DFT results

Task: estimate the r²SCAN result for bismuth niobate [P2_13].
Answer: calculated direct band gap 4.75 eV
As measured, BiNbO4 (P-1) has a band gap of 3.36 eV (powder, diffuse reflectance).

Q: What does HSE give for As2Ba4Mn2Te3 [I4/mmm]?
A: The calculated direct band gap is 1.42 eV and the calculated E_gap with SO coupling is 1.24 eV.

Q: What does r²SCAN give for Cu2LaV2 [P-3m1]?
A: The E_form is -0.01 eV/atom.

Task: estimate the r²SCANh result for AlGaS3 [Cc].
Answer: magnetization M 0.00 μB/atom

Task: estimate the r²SCAN result for MnScTi2 [Cmcm].
Answer: mean atomic volume 18.6 A^3/atom

Task: estimate the r²SCAN result for Ga3Si2Ti [Pmma].
Answer: theoretical density 5.09 g/cm^3, energy above the convex hull of competing phases 32 meV/atom, E_coh 4.00 eV/atom and DOS at the Fermi level 0.26 per eV per atom

Q: What does r²SCAN give for Ga3N4Y [I-42m]?
A: The magnetization M is 0.00 μB/atom.

Task: estimate the r²SCAN result for C12Ca5Fe4MgO36 [P-1].
Answer: E_form -1.94 eV/atom

Q: What does HSE give for magnesium metaborate [C2/c]?
A: The calculated band-gap energy is 8.74 eV.

Q: What does r²SCAN give for O2PdRu [P2_1/m]?
A: The theoretical density is 8.48 g/cm^3, the energy above the convex hull of competing phases is 167 meV/atom, the E_coh is 4.75 eV/atom and the DOS at the Fermi level is 0.19 per eV per atom.

Task: estimate the HSE result for magnesium telluride [P6_3/mmc].
Answer: calculated direct band gap 1.33 eV
When MgTe (F-43m) is measured, the band gap is 3.5 eV (quoted in the Experimental column of Table 1).

Task: estimate the r²SCAN result for AuNi2 [P-3] (remark: the magnetic order is undecided).
Answer: magnetization M 0.50 μB/atom

Q: What does r²SCAN give for Zr21S8 [I4/m]?
A: The mean atomic volume is 19.9 A^3/atom.

Task: estimate the the RPA on the rivals' mixture (on r²SCAN's orbitals) result for I-copper tungsten sulfide.
Answer: energy above the mixture of competing phases (RPA) 55 meV/atom

Task: estimate the r²SCAN+U+rVV10 result for antimony trioxide [C2/c].
Answer: mean atomic volume 19.7 A^3/atom
When Sb2O3 (Fd-3m) is measured, the volume is 17.34 Å³/atom (diffraction).

Q: What does r²SCAN+rVV10 give for a (10-15) slab of BrClGd [P6_3mc] (remark: may be polar)?
A: The surface energy per unit area is 0.47 J m⁻².

Task: estimate the GGA-PBEsol result for FeGe2Lu [Cmcm].
Answer: E_form -0.46 eV/atom

Task: estimate the r²SCAN+U result for Cu3NiO5 [P-1].
Answer: theoretical density 5.70 g/cm^3

Q: What does r²SCAN give for PtTe [R-3m]?
A: The mean atomic volume is 24.6 A^3/atom.
As measured, PtTe (R-3m) has a volume of 22.65 Å³/atom (diffraction).

Task: estimate the r²SCAN result for B2ErFe3 [P6/mmm].
Answer: incompressibility 154 GPa

Q: What does r²SCAN give for Se5Sr2Y2 [C2/m]?
A: The mean atomic volume is 30.9 A^3/atom.

Q: What does r²SCAN give for FeCoAl2 [Imma]?
A: The theoretical density is 5.81 g/cm^3, the E_coh is 4.52 eV/atom and the DOS at the Fermi level is 0.451 per eV per atom.

Task: estimate the r²SCAN+rVV10 result for AlMn3Nb2 [P6_3/mmc].
Answer: magnetization M 0.00 μB/atom

Task: estimate the r²SCAN result for O5PbPd2Ti [Cmmm].
Answer: mean atomic volume 13.1 A^3/atom